DFT results

1. hexagonal strontium nickel boride SrNi4B (P6/mmm, no. 191), H_{i} center: r2SCAN binding energy of one added H atom 0.62 eV, volume that one added H atom takes up 2.7 Å³, change of the cell's net moment with one H atom added 0.00 μB
2. Cu2ZnSnS4 (I-4): HSE06 energy of the cheapest swap of two unlike atoms 0.28 eV
3. LaAsTe (P4/nmm): r²SCAN+rVV10 net moment 0.0 μB/atom
4. rhombohedral lead scandium sulfide PbScS2(10-11) surface (R-3m, no. 166): r2SCAN work function 4.4 eV
5. HAsO3 (P1): r²SCAN+D4 volume 9 Å³/atom
6. orthorhombic Sc3ON2(001) surface (Immm, no. 71): r2SCAN surface energy 1.4 J/m2
7. monoclinic Zr4O6(OH)4·H2O (Cc, no. 9): DD-r²SCANH with spin-orbit coupling computed band gap 6.6 eV
8. triclinic ruthenium gallium antimonide RuGa2Sb6 (P-1, no. 2): r²SCAN+rVV10 volume 26 Å³/atom
9. orthorhombic lutetium bismuth oxide LuBi3O6 (C222, no. 21): r²SCAN+U density 8.93 g/cm³, energy above competing phases 134 meV/atom
10. tetragonal magnesium mercury technetium selenide Mg8Hg23TcSe32 (P-42m, no. 111): r²SCAN+rVV10 energy of formation -0.5 eV/atom
11. hexagonal Zr3V2Si3C (P6_3/mcm, no. 193): r2SCAN density 5.80 g/cm³, energy above competing phases 25 meV/atom, cohesive energy 6.20 eV/atom, states at Fermi level 0.31 per eV per atom
12. monoclinic rhodium tin chloride RhSnCl5(10-2) surface (P2_1, no. 4): r2SCAN surface energy 0.0 J/m2
13. tetragonal LiAlGe2N4 (I-42m, no. 121): r2SCAN density 4.60 g/cm³, energy above competing phases 41 meV/atom, cohesive energy 4.73 eV/atom
14. trigonal titanium niobium sulfide TiNb2S6 (P-3m1, no. 164): LDA computed band gap 0.0 eV
15. monoclinic PbGa8O12F4 (C2/m, no. 12): rev-vdW-DF2 net moment 0.0 μB/atom
16. TiTaC2 (I41/amd), (100) surface: r2SCAN work function 3.6 eV
17. monoclinic Li2CdSiTe2S2 (C2, no. 5): HSE06 computed band gap 2.6 eV
18. Th13O14Te12 (I4/mmm), face: (1 1 14): r²SCAN+rVV10 share of the equilibrium shape on {1 1 14} 24 %
19. monoclinic magnesium copper cadmium phosphide Mg7Cu8CdP8 (Pm, no. 6): r2SCAN net moment 0.0 μB/atom
20. monoclinic aluminum tantalum selenide Al5Ta24Se49 (Pm, no. 6): r²SCAN+D4 energy of formation -0.9 eV/atom
21. triclinic Te3SO12 (P-1, no. 2): r2SCAN energy of formation -1.0 eV/atom
22. trigonal Te (P3121), no spin: r²SCAN+rVV10 volume 34 Å³/atom; vs measured: Te (P3121): volume 34.00 Å³/atom (diffraction)
23. triclinic Al7Sb2Te8 (P1, no. 1): r²SCAN+rVV10 energy of formation -0.4 eV/atom
24. rhombohedral scandium zirconium nitride Sc9Zr10N20(0001) surface (R-3m, no. 166): r2SCAN surface energy 0.2 J/m2